Simulation summary

## Sc₂IrRuCo₄C₂ [I4/mmm, #139]
GGA-PBEsol results
volume: 12 Å³ per atom

## CsICl6 [R-3], -3% biaxial strain in the (0001) plane
HSE results
volume: 32 Å³ per atom

## Sr₃CdSb₂O₉ [P3̄m1, #164]
r²SCAN results
volume: 14 Å³ per atom

## GeSnC [I4₁md, #109]
r²SCAN results
volume: 18 Å³ per atom

## PtNiAl₂ [Fm3̄m, #225]
EAM (force field) results
volume: 14 Å³ per atom

## Sc₄AlSeS₂ [P2/m, #10]
HSE12s results
volume: 19 Å³ per atom

## PrMgPO [R3̄m, #166]
GGA-PBEsol results
volume: 18 Å³ per atom

## C2H6Zn [P21/c], at 4 GPa
r2SCAN+D3(BJ) results
volume: 8 Å³ per atom

## TiWRu₃Co₃ [P4̄m2, #115], biaxial ε_∥ = +2%, (100) plane
MACE-MPA-0 (machine-learned potential) results
volume: 13 Å³ per atom

## antiperovskite Cu₄N
GGA-PBEsol results
volume: 11 Å³ per atom

## In₂Al₅P₃As₄ [R3m, #160]
GGA-PBEsol results
volume: 23 Å³ per atom

## TaNb₃Ni₈Cu₄ [Fmm2, #42], at p = 2.5 GPa
GGA-PBEsol results
volume: 12 Å³ per atom

## HfZr2Ag [P4/mmm], -2% biaxial strain in the (110) plane
PET-MAD-S 1.6 (machine-learned potential) results
volume: 21 Å³ per atom

## VSi₂ (vanadium disilicide) [Fm3̄m, #225]
r²SCAN results
volume: 16 Å³ per atom
experimental value: VSi2 (P6422): volume = 12.82 Å³/atom (diffraction)

## ScTiCu₄Ga₂ [P4/mmm, #123]
MACE-MPA-0 (machine-learned potential) results
volume: 15 Å³ per atom

## RuAl₂ [I4/mmm, #139], biaxial ε_∥ = +0.75%, (100) plane
GGA-PBEsol results
volume: 14 Å³ per atom

## α-quartz GeO2 [P3121]
r²SCAN results
volume: 14 Å³ per atom
experimental value: volume = 13.53 Å³/atom (diffraction)

## Pt2Pd3Si4 [P3m1], at 10 GPa
GGA-PBEsol results
volume: 15 Å³ per atom

## Sc₄Zr₂Al₂SiC [I4/mmm, #139], uniaxial [100] strain of -3.6%
r²SCAN results
volume: 21 Å³ per atom

## ZnSnN₂ (zinc tin nitride) [P2₁/c, #14]
SevenNet-0+D3(BJ) (machine-learned potential) results
volume: 14 Å³ per atom

## C₁₂H₆N₂O₂S₂ [P2₁/c, #14]
r2SCAN+D3(BJ) results
volume: 11 Å³ per atom
experimental value: volume = 11.47 Å³/atom (171 K, diffraction)

## MgInSnBi [P4mm, #99]
TM results
volume: 26 Å³ per atom

## Pb₃CdSe₂Te₂ [R3̄m, #166], biaxial ε_∥ = -0.75%, (112̄0) plane
PET-MAD-S 1.6 (machine-learned potential) results
volume: 30 Å³ per atom

## NaAuF₄ (sodium tetrafluoroaurate(III)) [P4/mmm, #123]
SG4 results
volume: 19 Å³ per atom
experimental value: NaAuF4 (I4/mcm): volume = 13.90 Å³/atom (diffraction)